Simulation summary

Within r²SCAN, CuPb5 in No. 123 is found to have an average volume per atom of 28 Å^3/atom. C10H24Cu2N4O8 in P-1 was studied in CHGNet 0.3.0+D3(BJ) (machine-learned potential) (remark: not the ground state), where its average volume per atom equals 8 Å^3/atom. In the lab, it shows a volume of 8.57 Å³/atom (123 K, diffraction). CuAu-ordered InGaP2 in No. 115 was studied in SevenNet-l3i5 (machine-learned potential), where its average volume per atom equals 24 Å^3/atom. Within GGA-PBEsol, Mg6InAl in No. 123 is found to have an average volume per atom of 21 Å^3/atom. Within SevenNet-0 (machine-learned potential), Ca4Cu2S5O in C2/m is found to have an average volume per atom of 20 Å^3/atom. Ba2Ni2Al in No. 71 was studied in GGA-PBEsol, where its average volume per atom equals 25 Å^3/atom. Within GGA-PBEsol, CrCo in No. 62 is found to have an average volume per atom of 11 Å^3/atom. Within PET-MAD-S 1.6 (machine-learned potential), LaYSn2Sb2O12 in No. 157 (+1.5% isotropic strain within the (0001) plane) is found to have an average volume per atom of 14 Å^3/atom. Within GGA-PBEsol, Ti3MoAl2 in No. 164 (-0.75% uniaxial deformation along [0001]) is found to have an average volume per atom of 16 Å^3/atom. Within r²SCAN, Hg5PbS3Se3 in No. 156 is found to have an average volume per atom of 29 Å^3/atom. Nb4V4Ru4Al3Ga in No. 215 was studied in r²SCAN, where its average volume per atom equals 15 Å^3/atom. LaPtGa2 in No. 63 was studied in BEEF-vdW, where its average volume per atom equals 22 Å^3/atom.